Simulation summary

Within rev-vdW-DF2, MgCu2O3 (P4mm) is found to have a density ρ of 4.438 g/cc, a mean nearest-neighbour distance of 1.953 angstrom, a length of lattice vector a of 3.864 angstrom, a c lattice constant of 9.996 angstrom and a Cu-site bond length averaged over the 4 nearest neighbours of 1.949 angstrom. Within PBE, tetragonal TiZrC2 (P4/mmm, tetragonal) is found to have a density ρ of 5.775 g/cc, a mean nearest-neighbour distance of 2.265 angstrom, a length of lattice vector a of 3.218 angstrom, a c lattice constant of 4.530 angstrom and a Zr-site bond length averaged over the 6 nearest neighbours of 2.272 angstrom. monoclinic Sc4AlGaN6 (C2, monoclinic) was studied in PBE, where its density ρ equals 4.646 g/cc, its mean nearest-neighbour distance equals 2.164 angstrom, its length of lattice vector a equals 5.420 angstrom, its unit-cell edge length b equals 9.379 angstrom, its c lattice constant equals 5.385 angstrom and its lattice angle β of the conventional cell equals 109.7 deg. When unstrained TaC (cubic, Fm-3m) is measured, the density is 14.5 g/cm³ (293 K). rock-salt TaC (Fm-3m) (-3% biaxial strain in the (001) plane) was studied in PBE, where its density ρ equals 15.04 g/cc, its mean nearest-neighbour distance equals 2.172 angstrom, its minimum first-shell distance around C equals 2.172 angstrom, its maximum first-shell C–neighbour separation r_max equals 2.259 angstrom and its strain perpendicular to the (001) plane equals 0.867 %. Experiment gives NiAs (P63/mmc) a density of 7.78 g/cm³ (nickeline, from specific gravity) and a = 3.61, c = 5.02 Å (NiAs type). Within PBEsol, niccolite (nickel monoarsenide) (started as P63/mmc) is found to have a density ρ of 8.003 g/cc, a mean nearest-neighbour distance of 2.418 angstrom, a length of lattice vector a of 3.600 angstrom, a c lattice constant of 4.940 angstrom and a min. NN distance for Ni of 2.418 angstrom. Within PBE+D3(BJ), trigonal CdMgAsCl (P3m1, trigonal) is found to have a density ρ of 3.707 g/cc, a mean nearest-neighbour distance of 2.543 angstrom, a length of lattice vector a of 4.402 angstrom, a c lattice constant of 6.595 angstrom and a Mg-site bond length averaged over the 3 nearest neighbours of 2.558 angstrom. rhombohedral Na3Au3Sb2 (R-3m, rhombohedral) was studied in PBE, where its density ρ equals 7.287 g/cc, its mean nearest-neighbour distance equals 2.971 angstrom, its length of lattice vector a equals 5.815 angstrom, its c lattice constant equals 21.09 angstrom and its Na-site bond distance averaged over the first neighbor shell equals 3.580 angstrom. trigonal HgCuSTe (P3m1, trigonal) was studied in PBEsol, where its density ρ equals 7.138 g/cc, its mean nearest-neighbour distance equals 2.376 angstrom, its length of lattice vector a equals 4.027 angstrom, its c lattice constant equals 7.019 angstrom and its Cu-site bond distance averaged over the first neighbor shell equals 2.208 angstrom. Within PBE, hexagonal HfMg (P-6m2, hexagonal) is found to have a density ρ of 7.657 g/cc, a mean nearest-neighbour distance of 3.049 angstrom, a length of lattice vector a of 3.049 angstrom, a c lattice constant of 5.462 angstrom and a Mg-site bond length averaged over the 12 nearest neighbours of 3.149 angstrom. When WSe2 (P63/mmc) is measured, the density is 9.2 g/cm³ and a = 3.286 Å (2H). Within rVV10, 2H-WSe2 (P63/mmc) is found to have a density ρ of 8.791 g/cc, a mean nearest-neighbour distance of 2.580 angstrom, a length of lattice vector a of 3.360 angstrom, a c lattice constant of 13.21 angstrom and a W-site bond length averaged over the 6 nearest neighbours of 2.580 angstrom. trigonal MgSc2Si2O8 (P-3c1, trigonal) was studied in PBE, where its density ρ equals 2.861 g/cc, its mean nearest-neighbour distance equals 1.726 angstrom, its length of lattice vector a equals 5.233 angstrom, its c lattice constant equals 14.61 angstrom and its Mg-site bond length averaged over the 6 nearest neighbours equals 2.174 angstrom. rhombohedral CoAlNi2 (R3m, rhombohedral) was studied in PBE, where its density ρ equals 7.255 g/cc, its mean nearest-neighbour distance equals 2.466 angstrom, its length of lattice vector a equals 2.601 angstrom, its c lattice constant equals 23.83 angstrom and its Al-site bond length averaged over the 12 nearest neighbours equals 2.545 angstrom. In the lab, ZnMnO3 (R-3) shows a = 4.965, c = 13.785 Å (powder neutron diffraction). Within PBEsol, ilmenite-type ZnMnO3 is found to have a density ρ of 5.782 g/cc, a mean nearest-neighbour distance of 1.902 angstrom, a length of lattice vector a of 4.939 angstrom, a c lattice constant of 13.73 angstrom and a Zn-site bond length averaged over the 6 nearest neighbours of 2.119 angstrom. monoclinic Al3As3N8 (Pm, monoclinic) was studied in PBE, where its density ρ equals 4.098 g/cc, its mean nearest-neighbour distance equals 1.827 angstrom, its length of lattice vector a equals 7.822 angstrom, its unit-cell edge length b equals 3.085 angstrom, its c lattice constant equals 7.859 angstrom and its lattice angle β of the conventional cell equals 116.8 deg. Within PBEsol, Ag2AuAsCl6 (Fm-3m) is found to have a density ρ of 4.784 g/cc, a mean nearest-neighbour distance of 2.658 angstrom, a length of lattice vector a of 9.907 angstrom and an Ag-site bond length averaged over the 12 nearest neighbours of 3.503 angstrom. Within PBEsol, CoRuAl2 (P4/mmm) is found to have a density ρ of 7.222 g/cc, a mean nearest-neighbour distance of 2.505 angstrom, a length of lattice vector a of 2.914 angstrom, a c lattice constant of 5.792 angstrom and a Ru-site bond length averaged over the 14 nearest neighbours of 2.701 angstrom. trigonal Mg3Zn3SSe5 (P3m1, trigonal) was studied in PBEsol, where its density ρ equals 4.073 g/cc, its mean nearest-neighbour distance equals 2.458 angstrom, its length of lattice vector a equals 4.042 angstrom, its c lattice constant equals 20.05 angstrom and its Mg-site bond length averaged over the 4 nearest neighbours equals 2.534 angstrom. Within PBEsol, trigonal CoNiSi (P3m1, trigonal) is found to have a density ρ of 7.735 g/cc, a mean nearest-neighbour distance of 2.302 angstrom, a length of lattice vector a of 3.849 angstrom, a c lattice constant of 4.876 angstrom and a Si-site bond length averaged over the 14 nearest neighbours of 2.580 angstrom. In experiments on Mn2SiO4 (olivine, Pnma), the density is 4.1545 g/cm³ (298 K, X-ray diffraction). Within PBEsol, cubic manganese(II) orthosilicate (Fd-3m, cubic) (remark: not the ground state) is found to have a density ρ of 4.628 g/cc, a mean nearest-neighbour distance of 1.811 angstrom, a length of lattice vector a of 8.338 angstrom and a Mn-site bond length averaged over the 6 nearest neighbours of 2.166 angstrom. Within PBEsol, InAlO3 (P63/mmc) is found to have a density ρ of 5.767 g/cc, a mean nearest-neighbour distance of 1.940 angstrom, a length of lattice vector a of 3.256 angstrom, a c lattice constant of 11.91 angstrom and an Al-site bond length averaged over the 5 nearest neighbours of 1.881 angstrom. HfSiC2 (P3m1) (P3m1 order with 38% unlike pairs) was studied in PBE, where its density ρ equals 7.212 g/cc, its mean nearest-neighbour distance equals 1.980 angstrom, its length of lattice vector a equals 3.327 angstrom and its c lattice constant equals 22.16 angstrom. orthorhombic Ba2SrPb3O9 (Cmmm, orthorhombic) was studied in PBEsol, where its density ρ equals 8.034 g/cc, its mean nearest-neighbour distance equals 2.286 angstrom, its length of lattice vector a equals 6.037 angstrom, its unit-cell edge length b equals 18.12 angstrom, its c lattice constant equals 4.263 angstrom and its Pb-site bond length averaged over the 6 nearest neighbours equals 2.136 angstrom. In the lab, Li2PbO3 (C2/c) shows a = 5.45, b = 9.26, c = 5.48 Å (on the paper's own axes). Within PBEsol, Li2PbO3 (C2/c) is found to have a density ρ of 6.968 g/cc, a mean nearest-neighbour distance of 2.155 angstrom, a length of lattice vector a of 5.389 angstrom, a unit-cell edge length b of 9.294 angstrom, a c lattice constant of 5.464 angstrom and a lattice angle β of the conventional cell of 110.4 deg. Within PBEsol, rhombohedral RuNb3O8 (R-3, rhombohedral) is found to have a density ρ of 6.822 g/cc, a mean nearest-neighbour distance of 2.029 angstrom, a length of lattice vector a of 7.071 angstrom, a c lattice constant of 8.565 angstrom and a Nb-site bond length averaged over the 6 nearest neighbours of 2.032 angstrom. trigonal Sc2InN3 (P-3m1, trigonal) was studied in PBEsol, where its density ρ equals 5.889 g/cc, its mean nearest-neighbour distance equals 2.246 angstrom, its length of lattice vector a equals 3.216 angstrom, its c lattice constant equals 7.765 angstrom and its In-site bond length averaged over the 6 nearest neighbours equals 2.306 angstrom. As measured, YSn3 (Pm-3m) has a = 4.667 Å (experimental value quoted from Kawashima et al.). cubic YSn3 (Pm-3m, cubic) was studied in LDA, where its density ρ equals 7.579 g/cc, its mean nearest-neighbour distance equals 3.255 angstrom, its length of lattice vector a equals 4.603 angstrom and its Sn-site bond length averaged over the 12 nearest neighbours equals 3.255 angstrom. trigonal PbCdS2 (P3m1, trigonal) was studied in rev-vdW-DF2, where its density ρ equals 6.258 g/cc, its mean nearest-neighbour distance equals 2.656 angstrom, its length of lattice vector a equals 4.021 angstrom, its c lattice constant equals 14.54 angstrom and its Cd-site bond distance averaged over the first neighbor shell equals 2.585 angstrom. orthorhombic SnGe3O8 (Immm, orthorhombic) was studied in PBE, where its density ρ equals 6.132 g/cc, its mean nearest-neighbour distance equals 1.923 angstrom, its length of lattice vector a equals 5.993 angstrom, its unit-cell edge length b equals 6.429 angstrom, its c lattice constant equals 6.531 angstrom and its Sn-site bond length averaged over the 6 nearest neighbours equals 2.049 angstrom. Within PBEsol, monoclinic TaSi5C2Ge4 (Pm, monoclinic) is found to have a density ρ of 5.489 g/cc, a mean nearest-neighbour distance of 2.126 angstrom, a length of lattice vector a of 6.931 angstrom, a unit-cell edge length b of 3.024 angstrom, a c lattice constant of 9.270 angstrom and a lattice angle β of the conventional cell of 98.05 deg. When Mo (Im-3m) is measured, the density is 10.2 g/cm³ (bcc, 298 K) and a = 3.147 Å (bcc, 293 K). Within PBE, body-centered cubic molybdenum is found to have a density ρ of 10.12 g/cc, a mean nearest-neighbour distance of 2.734 angstrom, a length of lattice vector a of 3.157 angstrom and a Mo-site bond length averaged over the 8 nearest neighbours of 2.734 angstrom. monoclinic MgCuZn2O4 (Pm, monoclinic) was studied in PBEsol, where its density ρ equals 4.998 g/cc, its mean nearest-neighbour distance equals 1.954 angstrom, its length of lattice vector a equals 5.143 angstrom, its unit-cell edge length b equals 3.250 angstrom, its c lattice constant equals 5.618 angstrom and its lattice angle β of the conventional cell equals 90.26 deg. orthorhombic PtIrGeSi (Pmn21, orthorhombic) was studied in PBEsol, where its density ρ equals 13.43 g/cc, its mean nearest-neighbour distance equals 2.437 angstrom, its length of lattice vector a equals 3.599 angstrom, its unit-cell edge length b equals 5.501 angstrom, its c lattice constant equals 6.095 angstrom and its Ir-site bond length averaged over the 10 nearest neighbours equals 2.677 angstrom.